| Formula | Symmetry | System | Theory | Remark | Result | measured |
|---|---|---|---|---|---|---|
| Al2As2InSb | P3m1 | - | PET-OMat-S (machine-learned potential) | - | Hill-averaged shear modulus G_H 29.60 GPa; modulus of elasticity (Hill average) 74.98 GPa; elastic modulus C11 97.10 GPa; elastic modulus C12 34.03 GPa; elastic modulus C13 27.93 GPa; elastic modulus C33 107.7 GPa | - |
| rutile titanium(IV) oxide | - | +0.5% biaxial strain in the (001) plane | GFN1-xTB (tight binding) | - | cell volume per atom 9.3 A^3/atom | unstrained TiO2 (P42/mnm): volume 10.41 Å³/atom (diffraction) |
| GeSSe2TeZn3 | - | free-standing 2D crystal | HSE06 | - | electron affinity 3.42 eV | - |
| CaH4MgO4 | - | free-standing 2D crystal, on the lattice of CaH4CdO4 | optB88-vdW | - | electron affinity 1.19 eV | - |
| CoV3 | Pm-3n | +1.6% biaxial strain in the (001) plane | SevenNet-0 (machine-learned potential) | - | cell volume per atom 12.7 A^3/atom | - |
| Al3As2P | Imm2 | +2% uniaxial strain along [010] | PBEsol | - | lowest zone-center optical phonon frequency (negative if imaginary) 93.71 cm⁻¹; direction-averaged optical dielectric constant 9.158; long-wavelength refractive index n_∞ averaged over polarisation directions 3.026 | - |
| FH2La | P6/mmm | +1.6% uniaxial strain along [11-20] | HSE06@PBE | - | calculated band-gap energy 3.12 eV | - |
| RbCrSi3O8 | P-1 | - | PBE+U | - | E_form -2.93 eV/atom | - |
| Au2CdPr | Fm-3m | +0.75% biaxial strain in the (001) plane | MACE-MPA-0 (machine-learned potential) | not the ground state | energy relative to the unstrained structure 0.509 meV/atom; average in-plane stress (tensile positive) 0.475 GPa | - |
| ScCu2AlO4 | P-3m1 | - | PBEsol | doubtful | hole effective mass m_h* harmonically averaged over directions 1.808 m₀ | - |
| MoNbS8W2 | P3m1 | - | r2SCAN+rVV10 | - | calculated band-gap energy 0.00 eV | - |
| α-quartz GeO2 | P3221 | - | r²SCAN | - | calculated band-gap energy 4.22 eV | band gap 6.6 eV (hexagonal, quartz type) |